Calculations on Sr-site Mg in Ruddlesden-Popper strontium orthotitanate (sublattice concentration 1/10) with r²SCANh yield a calculated maximum gap around the Fermi energy of 3.342 eV and a calculated E_LUMO − E_HOMO of 3.342 eV. Experiment gives undoped Sr2TiO4 (I4/mmm) a band gap of 3.25 eV (powder, photoelectrochemical photocurrent spectrum).
With GW (G0W0@PBEsol), we obtain for Ge-site Se in chalcopyrite-type zinc germanium phosphide (6.25% Se doping) a calculated maximum gap around the Fermi energy of 0.944 eV and a calculated E_LUMO − E_HOMO of 0.944 eV. In the lab, undoped ZnGeP2 (I-42d) shows a band gap of 2.05 eV (experimental pseudodirect gap quoted from Landolt-Börnstein).
With HSE06, we obtain for a neutral F interstitial in Ac2ZnMnO6 (C2/m) (supercell of 30 atoms) (remark: doubtful) a calculated maximum gap around the Fermi energy of 1.962 eV.
With MS2, we obtain for a neutral S vacancy (site 1 of 3) in Mg2Pb3S3Se2 (Cm) (30-atom cell) a calculated maximum gap around the Fermi energy of 0.404 eV and a calculated E_LUMO − E_HOMO of 0.404 eV.
Calculations on CsCuCdSe2 (C2/m) with r²SCAN yield a calculated maximum gap around the Fermi energy of 2.103 eV and a calculated E_LUMO − E_HOMO of 2.103 eV.
Calculations on Zn substituting for In (site 4 of 6) in In3PAs2 (Pm) (1 in 12) with r²SCAN yield a calculated maximum gap around the Fermi energy of 0.457 eV and a calculated E_LUMO − E_HOMO of 0.000 eV. Experimentally, undoped In3PAs2 (alloy, F-43m) has a band gap of 0.7 eV (0 K, transmission edge and photoluminescence).
With HSE06, we obtain for O-site Cl (4-fold site) in CaSc2MoO6 (R3) (sublattice concentration 1/24) a calculated maximum gap around the Fermi energy of 1.836 eV, a calculated E_LUMO − E_HOMO of 1.836 eV, a net spin magnetization integrated over the cell of 9 μ_B and a maximum local spin moment of 1.873 μ_B.
Calculations on Hf substituting for Sc (site 1 of 3) in Sc3In3AlN7 (R3m) (1 in 9) with HSE06 yield a calculated maximum gap around the Fermi energy of 1.806 eV and a calculated E_LUMO − E_HOMO of 0.000 eV.
Calculations on Ag-site Na in Ag3SO4F (P-43m) (sublattice concentration 1/12) with PBEsol yield a calculated maximum gap around the Fermi energy of 0.704 eV and a calculated E_LUMO − E_HOMO of 0.704 eV.
Calculations on Sr-site Ca in Sr2H3NO6 (P-62m) (sublattice concentration 1/4) with HLE17 yield a calculated maximum gap around the Fermi energy of 3.092 eV and a calculated E_LUMO − E_HOMO of 3.092 eV.
With HSE06, we obtain for YAgS2 (P3m1) a calculated maximum gap around the Fermi energy of 3.152 eV and a calculated E_LUMO − E_HOMO of 3.152 eV.
With B3LYP, we obtain for O-site P in CaOF (C2/m) (sublattice concentration 1/8) a calculated maximum gap around the Fermi energy of 2.046 eV, a calculated E_LUMO − E_HOMO of 1.863 eV, a net spin magnetization integrated over the cell of 1 μ_B and a maximum local spin moment of 0.302 μ_B.
Calculations on a neutral In antisite on the Ga site (site 1 of 3) in ScIn2Ga3N6 (Cm) (supercell of 36 atoms) with mBEEF yield a calculated maximum gap around the Fermi energy of 1.411 eV and a calculated E_LUMO − E_HOMO of 1.411 eV.
Calculations on a neutral Cu interstitial in Cs2Rb2OBr2 (I4/mmm) (35-atom cell) with HSE06 yield a calculated maximum gap around the Fermi energy of 2.015 eV and a calculated E_LUMO − E_HOMO of 0.000 eV.
Calculations on a neutral Ga-on-Zn antisite in ZnGa2GeO6 (P-3m1) (40-atom cell) with r²SCAN yield a calculated maximum gap around the Fermi energy of 1.443 eV and a calculated E_LUMO − E_HOMO of 0.000 eV.
With DD-RSH-CAM, we obtain for Al substituting for Ga in Sc3GaO6 (Cmc21) (1 in 4) a calculated maximum gap around the Fermi energy of 7.262 eV and a calculated E_LUMO − E_HOMO of 7.262 eV.
With GW (G0W0@r²SCAN), we obtain for CuCNS (P6_3mc) a calculated maximum gap around the Fermi energy of 3.224 eV and a calculated E_LUMO − E_HOMO of 3.224 eV. Measurements on it find a band gap of 3.6 eV.
Calculations on the neutral Mn vacancy in CaMn2Bi2 (P-3m1) (supercell of 30 atoms) with r²SCANh yield a calculated maximum gap around the Fermi energy of 0.308 eV, a calculated E_LUMO − E_HOMO of 0.000 eV, a net spin magnetization integrated over the cell of 5 μ_B and a maximum local spin moment of 4.395 μ_B.
Calculations on Te-site P in skippenite (Bi2Se2Te) (sublattice concentration 1/7) with r²SCAN+rVV10 yield a calculated maximum gap around the Fermi energy of 0.958 eV and a calculated E_LUMO − E_HOMO of 0.000 eV. In the lab, undoped Bi2Se2Te (alloy, R-3m) shows a band gap of 0.25 eV (ARPES at 10-80 K).
With HSEsol, we obtain for cadmium diphosphide (Pna2_1) a calculated maximum gap around the Fermi energy of 2.043 eV and a calculated E_LUMO − E_HOMO of 2.043 eV. Experimentally, CdP2 (phase not stated) has a band gap of 2.02 eV.
With PBEsol, we obtain for the neutral Cd vacancy in MgCdZn4S6 (R3) (supercell of 48 atoms) (remark: doubtful: the moment doesn't fit the electron count, so bands are partly filled on this k-mesh) a calculated maximum gap around the Fermi energy of 1.979 eV and a calculated E_LUMO − E_HOMO of 0.000 eV.
With LDA, we obtain for Ga2Al2TeSe3 (P3m1) a calculated maximum gap around the Fermi energy of 0.724 eV and a calculated E_LUMO − E_HOMO of 0.724 eV.
With HSE06, we obtain for Ag2H2OFI (P2_1) a calculated maximum gap around the Fermi energy of 2.184 eV and a calculated E_LUMO − E_HOMO of 2.184 eV.
With PBEsol, we obtain for Zn-site Ga (site 5 of 5) in CdZn5Se4Te2 (Cm) (sublattice concentration 1/15) a calculated maximum gap around the Fermi energy of 0.441 eV and a calculated E_LUMO − E_HOMO of 0.000 eV.